With DFT-LDA, we obtain for AlTe (space group P6₃/mmc) (remark: doubtful: it includes the strain energy of another functional's geometry) an E − E(R3m) of 203.7 meV atom⁻¹.
With GGA-PBEsol, we obtain for Zr2GaP (space group R-3m) (remark: doubtful) a bulk resistivity at room temperature of 64.1 micro-ohm cm.
Calculations on Ba₂YLuO₅ (space group P1) with HSE yield a formation energy from the elements of -3.19 eV per atom.
Calculations on Cs₂SiF₆ (space group Fm-3m) with r²SCAN yield a V/N of 19.4 A^3/atom. In experiments on Cs2SiF6 (Fm-3m), the volume is 19.52 Å³/atom (diffraction).